DFT results

We ran PBE on IrAl₂ (space group No. 123) and found that its density is 7.899 g/cm³, its mean distance to the nearest neighbour is 2.565 Å, its lattice constant a is 4.286 Å, its lattice constant c is 2.817 Å and its mean distance from the Al site to its 5 nearest neighbours is 2.615 Å.

We ran rVV10 on InB2N3 (space group Amm2) and found that its density is 4.184 g/cm³, its mean distance to the nearest neighbour is 1.540 Å, its lattice constant a is 6.633 Å, its lattice constant b is 2.737 Å, its lattice constant c is 15.61 Å and its mean distance from the In site to its 3 nearest neighbours is 2.035 Å.

When hP12-WB2 (space group P63/mmc) (-0.8% biaxial strain in the (10-10) plane) is calculated with LDA, the density of states within about 0.4 eV of the Fermi level is 0.253 states/eV per atom, the energy relative to the unstrained cell is 2.847 meV/atom and the mean in-plane stress, positive in tension is -6.679 GPa.

When zinc-blende CuCl (space group F-43m) is calculated with LDA, the theoretical smallest direct gap is 0.339 eV. As measured, CuCl (F-43m) has a band gap of 3.4 eV.

When Cu₃Ni (space group No. 139) (under uniaxial strain of -2% in the [100] direction) is calculated with r²SCAN, the mean Fermi velocity is 5.872 10⁵ m/s, the energy relative to the unstrained cell is 1.308 meV/atom and the uniaxial stress, positive in tension is -1.744 GPa.

When CsCl-type CsI is calculated with PBE, the volume is 50.9 Å³/atom. As measured, CsI (Pm-3m) has a volume of 47.62 Å³/atom (diffraction).

We ran PBE on Ni₃AgCu₂Sn₂ (space group No. 25) (+1.2% (001) biaxial strain) and found that its volume is 14.6 Å³/atom.

We ran PBE on Fe₃Ag₃Ga₂ (space group No. 47) (shear strain of +2.25% between the [010] and [001] directions) and found that its net moment is 0.90 μB/atom.